Simulation summary

Measurements on La (hexagonal close-packed, P63/mmc) find a density of 6.17 g/cm³ (293 K). hexagonal close-packed La was studied in DFT (PBEsol), where its calculated density equals 6.672 g/cc, its average nearest-neighbor distance ⟨dNN⟩ equals 3.654 Å, its unit-cell parameter a equals 3.659 Å, its cell length c equals 5.963 Å and its mean La-site bond distance (CN = 12) equals 3.657 Å. When TiB2 (P6/mmm) is measured, the density is 4.51 g/cm³ (ceramic, hot pressed) and a = 3.028, c = 3.228 Å. Within DFT (PBEsol), AlB2-type TiB2 in P6/mmm is found to have a calculated density of 4.588 g/cc, an average nearest-neighbor distance ⟨dNN⟩ of 1.949 Å, a unit-cell parameter a of 3.019 Å, a cell length c of 3.186 Å and a mean Ti-site bond distance (CN = 12) of 2.361 Å. Experimentally, SrZn2As2 (P-3m1) has a = 4.223, c = 7.268 Å (powder X-ray diffraction). Within DFT (PBEsol), SrZn2As2 in P-3m1 is found to have a calculated density of 5.596 g/cc, an average nearest-neighbor distance ⟨dNN⟩ of 2.640 Å, a unit-cell parameter a of 4.190 Å, a cell length c of 7.187 Å and a mean Zn-site bond distance (CN = 4) of 2.539 Å. Measurements on MgO (periclase, Fm-3m) find a density of 3.6 g/cm³ (specific gravity). Within DFT (PBEsol), wurtzite MgO in P6_3mc is found to have a calculated density of 2.828 g/cc, an average nearest-neighbor distance ⟨dNN⟩ of 1.974 Å, a unit-cell parameter a of 3.301 Å, a cell length c of 5.015 Å and a mean Mg-site bond distance (CN = 4) of 1.979 Å. As measured, LaAl2 (Fd-3m) has a density of 4.74 g/cm³ (X-ray density) and a = 8.153 Å (Cu2Mg type). Within DFT (PBEsol), C15 LaAl2 is found to have a calculated density of 4.895 g/cc, an average nearest-neighbor distance ⟨dNN⟩ of 3.013 Å, a unit-cell parameter a of 8.059 Å and a mean La-site bond distance (CN = 16) of 3.378 Å. the tantalum molybdenum nitride TaMoN2 in Pmm2 was studied in DFT (r2SCAN), where its calculated density equals 12.13 g/cc, its average nearest-neighbor distance ⟨dNN⟩ equals 2.193 Å, its unit-cell parameter a equals 2.862 Å, its b equals 2.904 Å, its cell length c equals 5.022 Å and its mean Mo-site bond distance (CN = 6) equals 2.213 Å. Within DFT (PBEsol), B3NP2 in Imm2 is found to have a calculated density of 3.153 g/cc, an average nearest-neighbor distance ⟨dNN⟩ of 1.715 Å, a unit-cell parameter a of 2.992 Å, a b of 9.012 Å, a cell length c of 4.235 Å and a mean first-shell distance at the B site of 1.753 Å. the zirconium molybdenum silicide ZrMoSi2 in R-3m was studied in DFT (PBEsol), where its calculated density equals 5.958 g/cc, its average nearest-neighbor distance ⟨dNN⟩ equals 2.530 Å, its unit-cell parameter a equals 3.658 Å, its cell length c equals 17.56 Å and its mean Mo-site bond distance (CN = 6) equals 2.489 Å.